When MgPt3O6 [Cmmm] is calculated with r2SCAN, the volume per atom is 11.2 Å3/atom.

When LaU2O7 [P21/m] is calculated with r²SCAN+U, the magnetic moment is 0.10 μ_B/atom.

When Y3Au2Al9 [Immm] is calculated with r2SCAN, the wavelength of the dip in R(λ) is 660 nm and the reflectance at the dip is 57 %.

We ran r²SCAN+rVV10 shifted to the HSE06 gap on C4H5IN4O2 [P-1] and found that its photon energy hν at the 1 per micron onset of direct absorption is 3.51 eV, its calculated energy difference ΔE (absorption onset minus band gap) is 0.10 eV, its photon energy hν at the 10 per micron onset of direct absorption is 3.56 eV, its α at 589 nm (direct transitions only) is 0.00 per μm and its ideal solar cell efficiency for a 0.5 μm thick absorber with direct absorption only is 1.2 %.

When Ca3EuPt2Si6 [P6/mmm] is calculated with r2SCAN, the magnitude of m_s(Eu) with SOC is 6.68 μ_B.

We ran r2SCAN on Ba2Ir3CuSn4 [P-4m2] and found that its optical absorption per unit volume of a small spherical particle in water between 400 and 700 nm is 26 μm²/μm³ and its optical absorption per unit volume of a small spherical particle in water between 700 and 1350 nm is 6.7 μm²/μm³.

When parkerite-type Ni3Bi2S2 is calculated with r2SCAN, the calculated SOC-corrected band gap is 0.00 eV. When it is measured, the band gap is 0 eV (a metal, no gap).

We ran r²SCAN+rVV10 on Fr6BaCl8 [Fm-3m] and found that its average Bader volume of Fr is 44.7 Å³, its average Bader volume of Ba is 27.5 Å³ and its average Bader volume of Cl is 39.0 Å³.